First-principles data

[PET-OMAD-S (machine-learned potential)] SnCdSSe (P2/m), -2.4% biaxial strain in the (001) plane, other dimensions held: strain energy per atom = 11.97 meV atom⁻¹, mean in-plane stress (negative in compression) = -3.631 GPa
[r2SCAN] B6CNa (No. 38), (001) biaxial strain, ε = +2%: strain energy per atom = 8.974 meV atom⁻¹, mean in-plane stress (negative in compression) = 8.713 GPa
[MACE-MPA-0 (machine-learned potential)] B6O (No. 166): ΔHf = -0.78 eV atom⁻¹
[MACE-MPA-0 (machine-learned potential)] FeMn2MoO6 (No. 146) (remark: without LO-TO splitting): highest phonon wavenumber at q = 0 (without LO–TO splitting) = 557 cm-1
[HSE06] Ta2Se5 (Cmmm): calculated band gap = 0.00 eV
[HSE12] STi (No. 187), (11-20) biaxial strain, ε = +2.4%: mean density of states in a window of roughly ±0.2 eV centred on EF = 0.072 states/eV per atom
[rev-vdW-DF2] B4RuU (No. 65): mean density of states in a window of roughly ±0.4 eV centred on EF = 0.960 states/eV per atom
[PET-OMAD-S (machine-learned potential)] C2InPbSc4 (No. 187): Voigt–Reuss–Hill shear modulus = 46.97 GPa, Hill Young's modulus EH = 117.5 GPa, elastic modulus C11 = 160.5 GPa, elastic modulus C12 = 52.43 GPa, elastic modulus C13 = 32.81 GPa, elastic modulus C33 = 151.2 GPa
[PET-OMat-S (machine-learned potential)] L12 Ir3Nb: bulk modulus = 290 GPa
[SCAN] CaMo2O8Sr (No. 82): average electron effective mass = 2.71 m0
[r2SCAN] AsTa (No. 109), uniaxially strained by +2% along [100]: strain energy per atom = 3.729 meV atom⁻¹, σ_uniaxial (tensile > 0) = 3.717 GPa
[PBEsol] ClLi4N (No. 166), (10-10) biaxial strain, ε = -1.5%: lattice constant a = 3.618 Å, c-axis lattice parameter = 19.33 Å, calculated density = 1.776 g/cc, average distance from each atom to its closest neighbor = 2.048 Å, shortest Li nearest-neighbour distance = 1.891 Å, distance from lithium to the furthest atom in its first coordination sphere = 2.141 Å; vs observed: unstrained ClLi4N (R-3m): a = 3.662, c = 19.772 Å (powder)